DFT results

When the (11-20) surface of CdHgBeTe3 [P3m1] (6.7 Å film) is calculated with PBE, the CBM depth below vacuum is 3.9 eV.
We ran LDA on the (001) surface of CdO [Fm-3m] (9.4 Å film) (remark: doubtful) and found that its E<sub>vac</sub> − E<sub>F</sub> is 5.3 eV.
When In<sub>6</sub>Te<sub>2</sub>Se<sub>3</sub>S [Cm, No. 8] is calculated with MACE-MPA-0+D3(BJ) (machine-learned potential) (remark: without LO-TO splitting), the highest-frequency Γ mode without LO–TO splitting is 263 1/cm.
When Al2InGaO6 (aluminum indium gallium oxide) [R3, #146] is calculated with r2SCAN0, the calculated widest gap in the density of states around E<sub>F</sub> is 6.105 eV and the calculated gap between the highest occupied and lowest unoccupied levels is 6.105 eV.
We ran PBE on Si<sub>7</sub>C [P-43m, No. 215] (remark: doubtful: it includes the strain energy of another functional's geometry) and found that its ΔE<sub>mix</sub> vs. Fd-3m C and Fd-3m Si is 187.3 meV atom⁻¹.
When Se substituting for Sb (next to 1 Al and 3 Ga) in GaAl2AsSb2 [P3m1] (1 in 8) is calculated with HSE06 (remark: doubtful), the total spin moment m<sub>s</sub> of the cell is 0.000 Bohr magnetons and the maximum local spin moment is 0.000 Bohr magnetons.
We ran PBE on ordered PbSi<sub>0.25</sub>Ge<sub>1.75</sub> [P3m1, No. 156] and found that its theoretical density is 6.386 g cm⁻³, its ⟨d<sub>NN</sub>⟩ is 2.583 Å, its a is 4.344 Å, its c lattice constant is 21.73 Å, its avg. distance from Ge to its 4 NNs is 2.642 Å and its avg. distance from Si to its 4 NNs is 2.626 Å.
When Zr3CN [R3c] is calculated with PBE, the N(E) within ~0.4 eV of E<sub>F</sub> is 0.612 states/eV per atom.
When Mn<sub>2</sub>PdAgAs<sub>2</sub> [P-4m2, No. 115] is calculated with PET-OMat-S (machine-learned potential) (remark: not the ground state), the cell volume per atom is 17 Å^3/atom.
When ZnH2SeO5 [C2/c] is calculated with MACE-MPA-0 (machine-learned potential), the enthalpy of formation is -1.1 eV atom⁻¹. In the lab, it shows a formation enthalpy of -1.1321 eV/atom (298.15 K, solution calorimetry).
We ran r2SCAN+D3(BJ) on an atomically thin sheet of gallium(II) sulfide (GaS) [P-6m2, No. 187] (4-layer slab) and found that its ionisation energy is 6.0 eV. As measured, GaS (P63/mmc) has an ionisation energy of 6.5 eV (ultraviolet photoemission in ultrahigh vacuum).
When a (10-10) thin film of Sn<sub>2</sub>ZnNi (thickness ≈ 7 Å, Ge substituted for the outermost Sn) is calculated with vdW-DF-C09, the E<sub>vac</sub> − E<sub>F</sub> is 4.4 eV.
We ran MACE-MPA-0 (machine-learned potential) on WGeSi [Amm2, No. 38] and found that its bulk modulus is 231 GPa.
We ran HSE06 on an atomically thin sheet of ordered GeSe<sub>0.75</sub>Te<sub>0.25</sub> and found that its CBM depth below vacuum is 3.2 eV.
We ran SevenNet-l3i5 (machine-learned potential) on a sheet of CeTe3 [Cmcm] (1 layer) (remark: doubtful: it includes the strain energy of another functional's geometry) and found that its enthalpy of formation is -1.0 eV atom⁻¹.
When the (100) surface of ordered Ga<sub>0.2</sub>Al<sub>0.8</sub>P [Imm2, No. 44] (film thickness 7.8 Å) is calculated with PBEsol+D3(BJ) (remark: doubtful: it includes the strain energy of another functional's geometry), the surface energy σ is 1.2 J/m^2.
We ran PBE+D3(BJ) on a sheet of GaSbTe3 [R3m] (3 layers) and found that its ⟨d<sub>NN</sub>⟩ is 2.896 Å, its geometric thickness (center to center of the outermost atoms) is 26.57 Å and its average layer spacing d<sub>avg</sub> is 9.764 Å.
We ran PET-OMat-S+D3(BJ) (machine-learned potential) on a neutral Se antisite on the S site (Se<sub>S</sub>) (site 1 of 5) in Sn<sub>3</sub>S<sub>5</sub>Se [P3m1, No. 156] (supercell size: 36 atoms, reference: pure elements) and found that its defect formation energy is 0.3 eV.
When substitutional Ga on the Si site (Ga<sub>Si</sub>) (site 1 of 2) in ScSi<sub>2</sub>NbO<sub>8</sub> [I-4m2, No. 119] (on 1 of 6 sublattice sites) is calculated with r2SCAN, the a is 6.501 Å, the c lattice constant is 6.039 Å, the ⟨d<sub>NN</sub>⟩ (dopant site, 4-fold coordination) is 1.797 Å and the ΔV<sub>atom</sub>/V<sub>atom</sub> is 2.176 %.
We ran RPBE on LaLuO3 [P21/m] (remark: doubtful: it includes the strain energy of another functional's geometry) and found that its enthalpy of formation is -3.3 eV atom⁻¹.
When substitutional C on the N site (C<sub>N</sub>) (next to 2 Ge) in LiNaGe<sub>2</sub>Si<sub>2</sub>N<sub>6</sub> [Cm, No. 8] (5.56% C doping) is calculated with PBE, the a is 5.607 Å, the b lattice parameter is 9.718 Å, the c lattice constant is 5.026 Å, the ⟨d<sub>NN</sub>⟩ (dopant site, 2-fold coordination) is 1.875 Å and the ΔV<sub>atom</sub>/V<sub>atom</sub> is 0.849 %.
When a sheet of Bi2Sb2SeTe5 [Pm] (1 layer) is calculated with HSE06@PBE (remark: doubtful), the ionisation energy is 5.4 eV.
We ran HSE06 on manganese selenide (MnSe) [C2/m, No. 12] ((11-20) biaxial strain, ε<sub>∥</sub> = +2%) and found that its maximum local spin moment is 4.421 Bohr magnetons.
When a neutral As antisite on the Sb site (As<sub>Sb</sub>) in In<sub>3</sub>AsSb<sub>2</sub> [Cm, No. 8] (+2.25% biaxial strain in the (001) plane, 30-atom supercell) is calculated with PBEsol, the mean outward relaxation of the nearest neighbours around the defect is -0.137 Å and the displacement d<sub>max</sub> of the most displaced host atom is 0.146 Å.
When a (001) thin film of NiCoGeSi (slab thickness of about 9 Å, surface indexed in the ordered cell) is calculated with PBE, the E<sub>vac</sub> − E<sub>F</sub> is 4.5 eV.
We ran PW91 on the (001) surface of Cu<sub>3</sub>PdAs<sub>2</sub> [P-4m2, No. 115] (film thickness 17.7 Å) and found that its N(E) within ~0.2 eV of E<sub>F</sub> is 0.425 states/eV per atom.
We ran PBEsol on the (010) surface of Zr4CN [Cmmm] (7.7 Å film) and found that its N(E) within ~0.2 eV of E<sub>F</sub> is 0.847 states/eV per atom.
We ran MACE-MPA-0 (machine-learned potential) on substitutional S on the N site (S<sub>N</sub>) (next to 2 Ge and 1 Si) in ordered Ge<sub>1.5</sub>Si<sub>1.5</sub>N<sub>4</sub> [P-6, No. 174] (on 1 of 16 sublattice sites) and found that its substitution energy is 2.4 eV.
We ran r2SCAN on Cu substituting for Co in CoNi2Al3 [P-3m1] (1 in 6) and found that its N(E) within ~0.4 eV of E<sub>F</sub> is 0.516 states/eV per atom.
We ran PBE+D3(BJ) on Ga<sub>2</sub>AlLi<sub>3</sub>S<sub>6</sub> [C2, No. 5] and found that its relative permittivity ε<sub>r</sub> (electronic contribution, averaged over directions) is 5.495.
When LiNaSe [F-43m, No. 216] is calculated with LDA (remark: doubtful: it includes the strain energy of another functional's geometry), the enthalpy of formation is -1.2 eV atom⁻¹.
We ran r2SCAN on CdSrF<sub>4</sub> [P4/mmm, No. 123] and found that its calculated band-gap energy is 4.8 eV.